Simulation summary

compound & symmetry & functional & result & experiment \\
\hline
W$_3$TeO$_{12}$ & P1 & r²SCAN & C44 66.2 GPa; C55 66.8 GPa; C66 113 GPa; C14 30.2 GPa; C15 0.4 GPa; C16 -2.2 GPa & - \\
Ba3AcS4 & Cmmm & r²SCAN+rVV10 & Fermi-level DOS including spin-orbit effects 0.25 per eV per atom & - \\
intermetallic Zn$_2$InGa$_6$ & C2/m & r²SCAN & reflectivity for light of wavelength 450 nm 85 %; reflectivity for light of wavelength 550 nm 85 %; reflectivity for light of wavelength 633 nm 85 %; reflectivity for light of wavelength 650 nm 85 % & - \\
Ac2NiMnO6 & C2/m & r²SCAN+U & VBM offset between the two spin channels 0.60 eV; opposite-spin conduction band edge above the CBM 1.32 eV & - \\
CaYFe$_2$O$_6$ (calcium yttrium iron oxide) & Pmn2$_1$ & r²SCAN+U & E(VB) − E(VB−1) in the spin channel of the valence-band maximum 0.20 eV & - \\
BaCuSbSe3 & Pbam & r²SCAN+rVV10 & electron mass parallel to the c-axis 0.29 m0; effective electron mass in the b direction 0.42 m0; electron effective mass m$_e$* along the a direction 1.2 m0 & - \\
Ti$_4$GeSe$_8$ & R$\bar{3}$m & r²SCAN+SOC & magnetocrystalline anisotropy coefficient -0.079 MJ/m³; magnetic anisotropy ΔE -0.037 meV per magnetic atom; spin magnetization 0.07 T & - \\
ZrMnNiAl5 & I4mm & r²SCAN & Zr 4d electron count per atom (filled states) 3.5; occupied Zr 4d band center relative to the Fermi level -2.40 eV; Mn 3d electron count per atom (filled states) 5.9; occupied Mn 3d band center relative to the Fermi level -2.77 eV; Ni 3d electron count per atom (filled states) 8.9; occupied Ni 3d band center relative to the Fermi level -2.42 eV & - \\
Li$_5$Ni$_3$Co$_2$O$_{10}$ (lithium nickel cobalt oxide) & P$\bar{1}$ & r²SCAN+U & maximum sphere-projected spin moment 1.60 Bohr magnetons & - \\
Y$_2$C (yttrium carbide) & Cmcm & r²SCAN & volume 23.6 Å³ per atom & Y2C (R-3m): volume 22.71 Å³/atom (diffraction) \\
Ni$_2$VS$_3$ (nickel vanadium sulfide) & P2$_1$/m & r²SCAN+rVV10 & V magnetic moment -0.63 Bohr magnetons & - \\
intermetallic Ta$_3$VMn$_4$ & P4/mmm & r²SCAN & unscreened plasma frequency 4.06 eV; √⟨v_F²⟩ 4.81 ×10⁵ m/s; λ × ρ$_0$ 15.3 ×10⁻¹⁶ Ω m²; minimum plasma frequency 2.79 eV; largest intraband plasma frequency 4.57 eV; product of resistivity and electron mean free path along the most favourable axis 12.1 ×10⁻¹⁶ Ω m² & - \\
L12 Cu3Ag & Pm-3m & r²SCAN & absorption cross section per particle volume (C$_{abs}$/V) for a small sphere immersed in water, 400 to 700 nm 31 μm²/μm³; absorption cross section per particle volume (C$_{abs}$/V) for a small sphere immersed in water, 700 to 1350 nm 0.73 μm²/μm³ & - \\
intermetallic Nb$_4$V$_3$Mo$_4$ & C2/m & r²SCAN & unscreened intraband plasma energy 5.84 eV; minimum unscreened plasma energy over polarizations 5.37 eV; energy of the lowest-lying plasmon 10.91 eV; localised surface plasmon Q factor (−ε$_1$/ε$_2$) for 633 nm light 0.12; percentage of solar radiation absorbed by an opaque slab 32 %; T$_{vis}$ of a 10 nm film 15 % & - \\
Bi$_2$Ge$_2$Se$_5$ & P$\bar{3}$m1 & r²SCAN+rVV10 & in-plane (ab) hole effective mass 0.30 m0; m$_h$* (∥ c) 0.33 m0 & - \\
KTlCu2Br4 & I222 & r²SCAN+rVV10 & E$_{hull}$ 53 meV per atom; E$_{coh}$ 3.04 eV atom⁻¹; theoretical density 4.94 g/cc; ΔE$_f$ with SOC -0.837 eV atom⁻¹ & - \\
La$_5$Ge$_3$ (lanthanum germanide) & I4/mcm & r²SCAN & nearest-neighbour spacing d(Ge–Ge) 2.92 Å; La–Ge nearest-neighbor distance 3.12 Å & - \\
Tl$_4$SnSe$_4$ (thallium tin selenide) & P2$_1$/c & r²SCAN+rVV10 & average Bader volume of Tl 30.0 Å^3; average Bader volume of Sn 20.7 Å^3; average Bader volume of Se 33.7 Å^3 & - \\
Na$_4$Mn$_3$PaSe$_8$ (sodium manganese protactinium selenide) & R$\bar{3}$m & r²SCAN & unscreened plasma frequency 1.10 eV; √⟨v_F²⟩ 2.42 ×10⁵ m/s; λ × ρ$_0$ 109 ×10⁻¹⁶ Ω m²; minimum plasma frequency 0.41 eV; largest intraband plasma frequency 1.31 eV; product of resistivity and electron mean free path along the most favourable axis 78.6 ×10⁻¹⁶ Ω m² & - \\
intermetallic Ba$_2$InBi$_4$ & I4/mmm & r²SCAN+rVV10 & PDOS(E$_F$) of barium 5d orbitals per eV per atom of Ba 0.22; PDOS(E$_F$) of indium 5s orbitals per eV per atom of In 0.044; PDOS(E$_F$) of indium 5p orbitals per eV per atom of In 0.16; PDOS(E$_F$) of bismuth 6s orbitals per eV per atom of Bi 0.031; PDOS(E$_F$) of bismuth 6p orbitals per eV per atom of Bi 0.51 & - \\
C$_{15}$H$_{13}$ClN$_4$O$_2$ & P$\bar{1}$ & r²SCAN+rVV10 & conduction-band effective mass 7.30 m0 & - \\
Ra3MnPaS6 & R-3c & r²SCAN+rVV10 & V$_{zz}$ at the S nucleus 1.77 ×10²¹ V/m²; sulfur electric field gradient (EFG) asymmetry parameter 0.20; absolute value of the nuclear quadrupole coupling constant of sulfur 2.97 MHz; highest ν$_{NQR}$(S) 1.50 MHz & - \\
intermetallic Sc$_4$FeAu$_3$ & P4/mmm & r²SCAN & wavelength at the reflectance minimum 490 nm; dip reflectance 32 % & - \\
YSbOSe$_2$ & P4/nmm & r²SCAN+rVV10 & volume 22.3 Å³ per atom & - \\